Simulation summary

formula, symmetry, system, theory, remark, result, experiment
Ba1 Hf2 O6 Pb1, Amm2, -, PBE, -, cell volume per atom 14.7 Å^3/atom, -
(111)-oriented AuCu3-type ScIn₃ surface, Pm-3m, 10.3 Å thick film, PW91, -, work function Φ 3.87 eV, -
(101)-oriented Pb2 Pd1 surface, I4/mcm, 8.9 Å thick film, PBEsol, -, work function Φ 4.03 eV, -
(110)-oriented Co1 Fe1 surface, Pm-3m, 9.9 Å thick film, MACE-MPA-0 (machine-learned potential), -, γ_surf 2.43 J m⁻², -
Mo1 N2 W1, P3m1, -, SevenNet-0 (machine-learned potential), -, bulk modulus 283 GPa, -
Hf1 N2 Ti1, P-6m2, "W substituting for Ti (W_Ti), substitution level 1/9", PBEsol, -, a-axis length 3.022 Å; c-axis lattice parameter 5.261 Å; average nearest-neighbor distance at the 6-coordinate dopant site 2.132 Å; volume change per atom 0.098 %, -
TaWSSe3, P3m1, "Nb substituting for W, 25% Nb", PBE+D3(BJ), -, a-axis length 3.342 Å; c-axis lattice parameter 12.48 Å; average nearest-neighbor distance at the 6-coordinate dopant site 2.526 Å; volume change per atom 0.823 %, -
C3 Si8 Sn1, C222, -, PET-OMat-S (machine-learned potential), -, isotropic shear modulus μ (Hill approximation) 68.53 GPa; Young's modulus E in the Hill approximation 171.9 GPa; maximum zone-centre vibrational frequency of the computational cell 691.5 cm⁻¹; ΔH_mix relative to SnSi₂ (I41/amd) and CSi₂ (I41/amd) 145.5 meV/atom, -
(110)-oriented As1 Ta1 surface, I4₁md, 3.6 Å thick film, PW91, doubtful: it includes the strain energy of another functional's geometry, γ_surf 1.68 J m⁻², -
(010)-oriented Ge4 Se2 Sn1 Te3 surface, Cm, 4.1 Å thick film, PBE, doubtful: it includes the strain energy of another functional's geometry, γ_surf 0.14 J m⁻², -
WMoSi2C4, P3m1, "Ga substituting for Si (site 1 of 2), 1 in 8", PBEsol, -, density of states within about 0.4 eV of the Fermi energy 0.395 states/eV per atom, -
(010)-oriented Pd1 S1 Se1 surface, Pca2₁, 11.4 Å thick film, PBEsol, -, average nearest-neighbor distance 2.276 Å; film thickness t from the outermost nuclear positions 9.457 Å; minimum nearest-neighbour distance 2.215 Å, -
Ag1 Cs2 F6 Y1, Fm-3m, "neutral vacancy on the Y sublattice (V_Y), supercell size: 40 atoms", HSE06, -, net spin magnetisation per cell 2.999 μB; largest local spin magnetic moment μ_spin 0.643 μB, -
As2 Ga2 In1 Sb1, P3m1, "neutral vacancy on the Sb sublattice (V_Sb), supercell size: 24 atoms", PBE+D3, doubtful, density of states within about 0.4 eV of the Fermi energy 0.139 states/eV per atom, -
Al1 In1 P1 Sb1, P3m1, -, PBEsol, -, calculated E_gap (HOMO-LUMO) 0.038 eV, -
monoclinic ZrO2, P21/c, "(010) surface, 7.8 Å film", PBE, -, calculated band-gap energy 2.39 eV, bulk ZrO2 (P21/c): band gap = 5.5 eV
Au4 Cs1 Rb3, Im-3m, -, PET-MAD-S 1.6 (machine-learned potential), -, isotropic shear modulus μ (Hill approximation) 8.17 GPa; Young's modulus E in the Hill approximation 20.40 GPa; maximum zone-centre vibrational frequency of the computational cell 85.10 cm⁻¹; ΔH_mix relative to CsAu (Pm-3m) and RbAu (Pm-3m) 5.215 meV/atom; Poisson's ratio from the Hill-averaged bulk and shear moduli 0.248; longitudinal wave velocity of the polycrystalline aggregate 1.871 km/s, -
(100)-oriented As1 Nb1 P1 surface, C2/m, 4.0 Å thick film, PBE, -, calculated band-gap energy 0.00 eV, -
orthorhombic GeS, Pnma, "sheet, 3 layers", rev-vdW-DF2, -, calculated min. direct gap 1.327 eV, "bulk GeS (Pnma): smallest direct gap = 1.7 eV (single crystal, 20 K, photoreflectance)"
Lu8 Te1, P-62m, -, LAK, doubtful: it includes the strain energy of another functional's geometry, formation energy -0.28 eV/atom, -
rucklidgeite (PbBi2Te4), R-3m, "sheet, 2 layers", BLYP, -, valence band maximum below the vacuum level 4.76 eV, -
(001)-oriented rutile VO₂ surface, -, 5.6 Å thick film, r²SCAN, -, density of states within about 0.2 eV of the Fermi energy 0.365 states/eV per atom; spin polarization P close to the Fermi level 100 %; largest local spin magnetic moment μ_spin 1.084 μB, -
Ag2 Sr1, Imma, "neutral vacancy on the Ag sublattice (V_Ag), in the strontium-rich limit, using a cell of 24 atoms", PET-MAD-S 1.6 (machine-learned potential), -, formation energy E_f 0.34 eV, -
zinc-blende AlN, -, "Cd substituting for Al (Cd_Al), substitution level 1/16", PBE+D3(BJ), -, net spin magnetisation per cell 0.999 μB; largest local spin magnetic moment μ_spin 0.079 μB, -